Calculated properties

Compound, Symmetry, System, Theory, Remark, Result, lab value
S2 Se2 Sn1 Zr1, Pm, -, optB88-vdW, -, density of states within about 0.2 eV of the Fermi level 0.182 states/eV per atom, -
fcc lanthanum, -, -, r2SCAN+D3(BJ), -, density of states within about 0.2 eV of the Fermi level 1.636 states/eV per atom; mean Fermi velocity 4.989 10⁵ m/s, -
Ni1 Pd1, P-6m2, -, r2SCAN, -, density of states within about 0.2 eV of the Fermi level 1.434 states/eV per atom; mean Fermi velocity 2.394 10⁵ m/s; spin polarisation near the Fermi level -81.85 %; largest spin moment on one atom 0.932 μB, -
ordered Ta0.5Nb0.5N, -, "(10-10) slab, about 10 Å thick, with P for the outermost N", PBEsol, -, density of states within about 0.2 eV of the Fermi level 0.466 states/eV per atom, -
IrRhZnGe, F-43m, "(110) surface, 8.6 Å film", PBE, -, density of states within about 0.2 eV of the Fermi level 0.521 states/eV per atom, -
As1 Br1 V1, P3m1, -, r2SCAN, -, density of states within about 0.2 eV of the Fermi level 0.515 states/eV per atom; mean Fermi velocity 1.572 10⁵ m/s; spin polarisation near the Fermi level 64.03 %; largest spin moment on one atom 1.135 μB, -
In1 La2 Ni2 (100) surface, P4/mbm, 7.5 Å film, vdW-DF, -, density of states within about 0.2 eV of the Fermi level 0.754 states/eV per atom, -
Ge1 Ir1 Pd1, P4/nmm, -, PBEsol, -, density of states within about 0.2 eV of the Fermi level 0.690 states/eV per atom, -
Ni1 Pd1 Si2 (001) surface, P2_1/m, 5.8 Å film, PBE, -, density of states within about 0.2 eV of the Fermi level 0.513 states/eV per atom, -
ordered Zr0.5Ti0.5Ge0.5Si1.5 (100) surface, C2, 10.9 Å film, PBE, -, density of states within about 0.2 eV of the Fermi level 0.504 states/eV per atom, -
TaS2, R-3m, "sheet, 1 layer", optB88-vdW, -, density of states within about 0.2 eV of the Fermi level 0.538 states/eV per atom, -
dimanganese antimonide (100) surface, P4/nmm, 9.7 Å film, PBEsol, not the ground state, density of states within about 0.2 eV of the Fermi level 1.172 states/eV per atom; spin polarisation near the Fermi level 8.52 %; largest spin moment on one atom 3.564 μB, -
face-centered cubic cobalt, -, -, r2SCAN, -, density of states within about 0.2 eV of the Fermi level 0.661 states/eV per atom; mean Fermi velocity 5.395 10⁵ m/s; spin polarisation near the Fermi level -61.03 %; largest spin moment on one atom 1.943 μB, "Co (cubic close-packed (fcc), nanocrystalline, Fm-3m): ordered moment = 1.8 μB (film, 21.6 nm, for Co, 300 K, SQUID magnetometry)"
Ge2 Ni1 Pd1 (100) surface, Pmn2_1, 5.3 Å film, PBEsol, -, density of states within about 0.2 eV of the Fermi level 0.456 states/eV per atom, -
platinum, Fm-3m, -, rVV10, -, density of states within about 0.2 eV of the Fermi level 1.875 states/eV per atom; mean Fermi velocity 4.058 10⁵ m/s, -
γ-nickel (111) surface, -, 5.9 Å film, LDA, -, density of states within about 0.2 eV of the Fermi level 1.834 states/eV per atom; spin polarisation near the Fermi level -83.08 %; largest spin moment on one atom 0.772 μB, -